Calculated properties

r2SCAN run on BaSrCu4O6 (C2/m) finished: cell volume per atom = 14.1 Å³ per atom
AM05 run on Ti3Cu (Pm-3n) (remark: doubtful: it includes the strain energy of another functional's geometry) finished: enthalpy of formation = -0.06 eV atom⁻¹
PBEsol run on Hf2ZrGa3 (Cmmm) (remark: without LO-TO splitting) finished: highest-frequency Γ mode without LO–TO splitting = 222 1/cm
PBEsol run on TaAu (P4/nmm) finished: cell volume per atom = 17.2 Å³ per atom
r2SCAN run on cubic barium zirconate, under uniaxial strain of +2% in the [001] direction, other dimensions fixed finished: static dielectric constant κ = 79.7 [measured: unstrained BaZrO3 (Pm-3m): static permittivity = 43 (ceramic, at 1 MHz)]
HSE06 run on MgAg2ZrSe4 (I-42m) finished: theoretical bandgap = 2.39 eV
HSE06 run on Li3RhO4 (Cmmm), -2% biaxial strain in the (010) plane finished: total magnetic moment per atom = 0.00 Bohr magnetons per atom
PBEsol run on Mo2GaC MAX phase (P63/mmc) finished: bulk resistivity at room temperature = 26.1 μΩ cm
PBEsol+D3(BJ) run on B3 beryllium selenide, external pressure of 10 GPa finished: theoretical bandgap = 2.14 eV [measured: BeSe (F-43m) at ambient pressure: band gap = 4.0 eV]
PBEsol run on HfMo2CN2 (I4mm) finished: DOS near E_F (about ±0.2 eV) = 0.415 states/eV per atom, direction-averaged Drude plasma frequency = 5.721 eV, Drude plasma frequency for light polarized in the basal plane = 6.928 eV, c-axis Drude plasma frequency = 1.483 eV, directionally averaged resistivity–mean free path product = 8.641 10⁻¹⁶ Ω m², product of resistivity and electron mean free path in the ab plane = 5.931 10⁻¹⁶ Ω m²
vdW-DF2 run on In2Ge2Te7 (Fd-3m) finished: DOS near E_F (about ±0.4 eV) = 1.178 states/eV per atom
r2SCAN run on Ti3Mn2Fe (P4/mmm), under biaxial strain of +1.5% in the (001) plane (remark: doubtful; without LO-TO splitting) finished: highest-frequency Γ mode without LO–TO splitting = 265 1/cm
r2SCAN run on Cd3Mg2Se5 (R3m), sheared by +2.4% between the [1-100] and [11-20] axes finished: energy relative to the unstrained structure = 0.936 meV per atom, σ_shear = 0.449 GPa
MACE-MPA-0 (machine-learned potential) run on GaSnSb (P-3m1), under uniaxial strain of +3% in the [1-100] direction finished: lowest optical phonon frequency at Γ (imaginary shown as negative) = 17.39 1/cm
PBEsol run on InGa4AsBi4 (R3m) finished: enthalpy of formation = 0.04 eV atom⁻¹
HSE06+D3(BJ) run on ZrSn2S4Se2 (P3m1), under uniaxial strain of -3% in the [11-20] direction (remark: without LO-TO splitting) finished: highest-frequency Γ mode without LO–TO splitting = 375 1/cm
HSE06 run on In2Ga5As6Sb (R3m) finished: theoretical lowest direct band-gap energy E_dir = 0.270 eV
r2SCAN run on MgGeP2O8 (C2/m), under uniaxial strain of +2% in the [001] direction, other dimensions fixed finished: static dielectric constant κ = 9.2
HSE06+D3(BJ) run on Hf4S7Te (Pm) finished: cell volume per atom = 22.3 Å³ per atom
PBEsol run on LaAuIn5 (P4/mmm) finished: enthalpy of formation = -0.39 eV atom⁻¹
HSE06 run on BaZn5 (P6/mmm) finished: cell volume per atom = 21.8 Å³ per atom
r²SCAN+D3(BJ) run on molybdenum diarsenide (C2/m) finished: cell volume per atom = 16.7 Å³ per atom [measured: MoAs2 (C2): volume = 16.77 Å³/atom (diffraction)]
HSE06 run on Zr2TaNbGe2 (Immm), +3% biaxial strain in the (001) plane finished: DOS near E_F (about ±0.2 eV) = 0.380 states/eV per atom, energy relative to the unstrained structure = 32.38 meV per atom, avg. in-plane stress (+ = tension) = 8.801 GPa
r²SCAN+rVV10 run on Pb4ZnS4Se (R3m) finished: conduction-band effective mass = 0.27 m_e